{"formula": "TaNb2CN2", "sg": "Pm", "xc": "DFT-PBE", "remark": "doubtful: the average over energy may be far from the value at the Fermi level itself, and can even change the other way", "density of states within about 0.4 eV of the Fermi level [states/eV per atom]": 0.248}
{"formula": "Pt2Se3S", "case": "sheet", "xc": "DFT-PBE", "remark": "doubtful", "ionization potential [eV]": 5.93}
{"formula": "zinc-blende InP", "case": "(1 1 0) surface plane, 12.6-Å-thick slab", "xc": "DFT-PBE", "mean distance to the nearest neighbour [Å]": 2.559, "distance between the film's outermost nuclei [Å]": 11.00, "shortest distance between two atoms [Å]": 2.541}
{"formula": "Ca2Cu", "sg": "Pnma", "case": "(010) surface, 4.1 Å film", "xc": "PET-OMat-S (machine-learned potential)", "surface energy [J/m²]": 0.61}
{"formula": "TaSiC2", "sg": "P6_3mc", "xc": "DFT-PBEsol", "lattice constant a [Å]": 3.188, "lattice constant c [Å]": 11.04}
{"formula": "MgCdCaO3", "sg": "C2/m", "xc": "DFT (r2SCAN)", "highest zone-centre vibration of the computed cell [cm⁻¹]": 554.0}
{"formula": "vacancy-ordered double perovskite Cs2PtBr6", "case": "(1 1 0) surface plane, 7.5-Å-thick slab", "xc": "r2SCAN+D3(BJ)-ATM", "ionization potential [eV]": 6.66}
{"formula": "WGeSi", "sg": "I4mm", "case": "Ta_W, 20% Ta doping", "xc": "DFT (LDA)", "density of states within about 0.4 eV of the Fermi level [states/eV per atom]": 0.245}
{"formula": "Ge2SbGaTe4Se", "sg": "P3m1", "xc": "DFT (LDA)", "remark": "doubtful: it includes the strain energy of another functional's geometry", "energy of formation [eV per atom]": -0.09}
{"formula": "hcp Cu", "sg": "P6_3/mmc", "case": "(10-11) surface plane, 5.9-Å-thick slab", "xc": "MEAM (force field)", "surface energy [J/m²]": 1.28, "experimental value": "Cu (Fm-3m): mean surface energy = 1.725 J/m² (crystal-vapour)"}
{"formula": "LaLuTaAsO8", "sg": "Cm", "xc": "revPBE", "energy of formation [eV per atom]": -2.61}
{"formula": "TiWCN", "sg": "P3m1", "case": "(11-20) surface plane, 5.7-Å-thick slab", "xc": "DFT (LDA)", "work function [eV]": 4.42}
{"formula": "calcite CaCO3", "sg": "R-3c", "xc": "PBE0@PBE", "calculated band gap [eV]": 8.03}
{"formula": "ordered Mg0.5Zn0.5F2", "sg": "Cmmm", "xc": "SevenNet-l3i5 (machine-learned potential)", "shear modulus (Hill average) [GPa]": 40.32, "Young's modulus (Hill average) [GPa]": 105.9}
{"formula": "Ba2Bi2O2Se3", "sg": "C2/m", "case": "(010) surface, 4.2 Å film", "xc": "DFT-PBEsol", "electron affinity [eV]": 2.72}
{"formula": "TiTaNbC3", "sg": "I4mm", "xc": "DFT-PBE", "density of states within about 0.2 eV of the Fermi level [states/eV per atom]": 0.336}
{"formula": "MoSSe", "sg": "Cm", "case": "nanosheet, 3 monolayers", "xc": "r2SCAN+D3(BJ)", "remark": "doubtful", "ionization potential [eV]": 5.37}
{"formula": "CeTe3", "sg": "Cmcm", "case": "sheet, 1 layer", "xc": "PET-OMat-S (machine-learned potential)", "remark": "doubtful: it includes the strain energy of another functional's geometry", "energy of formation [eV per atom]": -0.98}
{"formula": "rutile-type SiO2", "case": "Ga_Si, 1/8 substitution", "xc": "DFT-PBEsol", "lattice constant a [Å]": 4.239, "lattice constant c [Å]": 2.718, "mean distance from the doped site to its 6 nearest neighbours [Å]": 1.914, "change in volume per atom [%]": 3.479}
{"formula": "Cu2NF", "sg": "P-4m2", "case": "C substituting for N, 25% C", "xc": "DFT-PBE", "lattice constant a [Å]": 2.902, "lattice constant c [Å]": 5.681, "mean distance from the doped site to its 4 nearest neighbours [Å]": 1.889, "change in volume per atom [%]": -0.986}
{"formula": "cubic Na3Bi", "xc": "DFT-PBE", "remark": "doubtful: it includes the strain energy of another functional's geometry", "energy of formation [eV per atom]": -0.35, "experimental value": "Na3Bi (hexagonal, P63/mmc): formation enthalpy = -45.5 kcal/mol (298 K)"}
{"formula": "NaCl-type YbS", "case": "(0 0 1) surface plane, 11.3-Å-thick slab", "xc": "SCAN", "remark": "doubtful: it includes the strain energy of another functional's geometry", "surface energy [J/m²]": 0.64}
{"formula": "Hf2TiN3", "sg": "I4/mmm", "case": "(1 1 0) surface plane, 6.7-Å-thick slab", "xc": "DFT-PBE", "calculated band gap [eV]": 0.00}
{"formula": "TaC", "sg": "I4/mmm", "case": "under -1.6% of biaxial strain in the (001) plane", "xc": "DFT-PBEsol", "density of states within about 0.4 eV of the Fermi level [states/eV per atom]": 0.303}
{"formula": "ordered W0.6Mo0.4Si2", "sg": "Fmmm", "case": "(0 0 1) surface plane, 11.3-Å-thick slab", "xc": "DFT-PBEsol", "remark": "doubtful", "density of states within about 0.2 eV of the Fermi level [states/eV per atom]": 0.431}
{"formula": "CuPt-ordered In0.5Ga0.5P", "sg": "R3m", "case": "(11-20) surface plane, 8.1-Å-thick slab", "xc": "MS2", "electron affinity [eV]": 3.92}
{"formula": "Ge3Si3N8", "sg": "R3", "case": "O substituting for N (next to 3 Si), 1 in 16", "xc": "DFT-PBEsol", "substitution energy [eV]": 0.40}
{"formula": "MnFeP2", "sg": "Pmn2_1", "xc": "DFT-PBEsol", "density of states within about 0.2 eV of the Fermi level [states/eV per atom]": 0.620, "spin polarisation near the Fermi level [%]": -49.56, "largest spin moment on one atom [μB]": 0.725}
{"formula": "stannite-type Cu2FeSnSe4", "case": "neutral V_Sn, calculated in a cell of 32 atoms", "xc": "DFT (r2SCAN)", "remark": "doubtful", "net spin moment of the cell [μB]": 0.127}
{"formula": "zinc-blende Si0.5Sn0.5", "case": "(1 1 0) surface plane, d_slab = 10.6 Å, hydrogen termination", "xc": "HSE06@PBE", "electron affinity [eV]": 3.19}
{"formula": "4H-CdI2", "case": "nanosheet, 2 monolayers", "xc": "PBE+D3(BJ)", "calculated smallest direct gap [eV]": 2.498, "experimental value": "CdI2 (P63mc): smallest direct gap = 3.8 eV (at an unstated temperature, by optical reflectivity, on a single crystal)"}
{"formula": "CoFe", "case": "slab cut parallel to the (110) plane, ~12 Å thick", "xc": "DFT (LDA)", "density of states within about 0.2 eV of the Fermi level [states/eV per atom]": 0.845, "spin polarisation near the Fermi level [%]": -56.50, "largest spin moment on one atom [μB]": 2.695}